First-principles data

[r²SCAN+rVV10 with HSE06 band edges] AgCu2TaSe4 in P-42m (remark: only lower bounds): p-type doping limit above the VBM = -0.07 eV, n-type doping limit below the CBM = 0.92 eV
[r²SCAN] Ba₅ScTi₄O₁₅ in Cm, monoclinic, neutral oxygen vacancy (VO), Wyckoff 2a, (x, y, z) = (0.5, 0, 0.98), O-rich chemical potentials: E_f (unrelaxed) = 2.81 eV, total moment difference (final − initial) = -1.2 Bohr magnetons
[r²SCAN on a learned potential's paths] zeta-Mn2N in Pbcn, N migration by the vacancy mechanism, path: the easiest that leads in all three directions: 3D migration barrier = 1.64 eV
[r²SCAN with HSE06 band edges] ordered Hf₀.₈₇₅Zr₀.₁₂₅O₂ in P1, triclinic, oxygen vacancy (VO), 1a (0.19, 0.55, 0.4), allowed μ_i giving the lowest defect ΔH_f (remark: further charges may be stable): defect formation energy at the valence band maximum (q = +2) = -6.25 eV, defect formation energy at the valence band maximum (q = +1) = -2.73 eV, defect formation energy at the valence band maximum (q = 0) = 1.32 eV
[r²SCAN] Ba3SrRu2O9 in C2/c, (010) surface, ending in 2 Ba (out of Ba2Ru2) over 2 O, 2 O, 2 Ru (out of Ba2Ru2) and 4 O: position of filled surface states above the valence band edge = 0.12 eV, direction-averaged surface stress (tensile positive) = 1.0 N/m
[HSE06] HfO₂ in Pca2₁, orthorhombic, lanthanum–lanthanum complex (LaHf–LaHf): E_b for E_F = E_v + E_g/2 (positive if bound) = -0.11 eV, E_b for n-type limit, E_F = E_c (positive if bound) = -0.11 eV, E_b for neutral defects (positive if bound) = 0.43 eV
[r²SCAN] MoSn₂ in P6₂22, hexagonal, Mo_Sn + Sn_Mo antisite pair, charge: 0: E_f (close antisite pair) = 2.83 eV
[r²SCAN] Mn₃Co₃Ga₂(0 1 0) in Pmmm, orthorhombic, Mn₃Co-terminated, with Co₂Ga₂ beneath and, on the other side, Co₂Ga₂-terminated, with Mn₃Co beneath: avg. surface energy γ_s = 1.95 J m-2, isotropic part of the mean tensile surface stress = 1.4 N/m
[r²SCAN with HSE06 band edges] monazite-type SrSeO₄ (remark: only lower bounds): p-type doping limit above the VBM = 1.80 eV
[r²SCAN+rVV10] rock-salt SrTe(1 1 0), terminated by a half layer of SrTe, with SrTe beneath, from the bulk band edges: electron affinity χ = 2.65 eV; vs experimental value: SrTe (Fm-3m): electron affinity = 2.4 eV (temperature dependence of conductivity and thermionic emission)
[r²SCAN] YbAg2 in I4/mmm, (101) surface, ending in Ag over Yb: E_vac − E_F = 3.84 eV
[r²SCAN] Si₂N₂O in Cmc2₁, orthorhombic, vacancy–boron complex (VO–BSi): ΔE relative to the closest pair (lowest found, q = +1, d = 3.34 Å) = 2.83 eV, ΔE relative to the closest pair (lowest found, q = +1, d = 3.69 Å) = 2.71 eV, ΔE relative to the closest pair (lowest found, q = +1, d = 3.76 Å) = 2.81 eV, ΔE relative to the closest pair (lowest found, q = +1, d = 4.0 Å) = 2.69 eV
[r²SCAN+U] Ni₀.₈₇₅Mg₀.₁₂₅TiO₃ in R-3, rhombohedral, randomly mixed alloy: average sphere-integrated spin moment magnitude per Ni atom = 1.69 Bohr magnetons
[HSE06] InGaZnO₄ in P2/m, monoclinic, tungsten–nitrogen complex (WIn–NO), compositionally ordered alloy (remark: N_O–W_In(+7) has rearranged away from the named sites; N_O–W_In(+7) may not be converged; N_O–W_In(+5) is lower with its parts further apart; the host may rearrange around N_O–W_In(+5); N_O–W_In(+5) may not be converged): (7+/5+) CTL above the VBM = 0.37 eV, (7+/5+) CTL below the CBM = 2.61 eV
[r²SCAN] Ti3WIr2 in Cmmm, (010) surface, ending in TiIr over TiW: direction-averaged surface stress (tensile positive) = 2.4 N/m
[HSE06] Zn₃WN₄ in Pmn2₁, orthorhombic, zinc vacancy (VZn), 2a position with (x, y, z) = (0, 0.17, 0) (remark: further charges may be stable): (−/2−) CTL above the VBM = 0.77 eV, (−/2−) CTL below the CBM = 3.08 eV
[r²SCAN] Heusler Fe₂VSi(1 0 0), terminated by a half layer of VSi, with 2 Fe beneath: m_loc of the uppermost Fe sites = 2.54 Bohr magnetons
[r²SCAN] Ca₄Ag₃Bi(10-11) in R-3m, rhombohedral, Ag-terminated, with Ca beneath: E_vac − E_F = 3.28 eV
[r²SCAN with HSE06 band edges] Ca₄MgSi₂N₆ in Fddd, orthorhombic, silicon vacancy (VSi), at the defect's most favorable μ limit: defect formation energy at the valence band maximum (q = -4) = 12.58 eV
[r²SCAN] ZrWMo in Imma, (011) surface, ending in WMo2 over Zr: E_vac − E_F = 4.73 eV
[r²SCAN with HSE06 band edges] B₄C in Cm, monoclinic, fluorine dopant on a carbon site (FC), 2a (0.82, 0, 0.7), allowed μ_i giving the lowest defect ΔH_f (remark: further charges may be stable): formation energy ΔE_f with the Fermi level at the center of the bandgap = 4.75 eV
[r²SCAN with HSE06 band edges] SrSi₇P₁₀ in P1, triclinic, strontium vacancy (VSr), at the defect's most favorable μ limit (remark: further charges may be stable): formation energy ΔE_f with the Fermi level at the center of the bandgap = 2.02 eV
[r²SCAN with HSE06 band edges] orthorhombic ZnGeN₂, nitrogen self-interstitial (Nᵢ): luminescence band width at 300 K for capture of a hole by the defect with charge 0 = 0.61 eV
[r²SCAN] CaFe2O4-type SrSc₂O₄(1 0 0), Sr-terminated, with O beneath: outward relaxation of surface Sr atoms relative to the slab center = -0.19 Å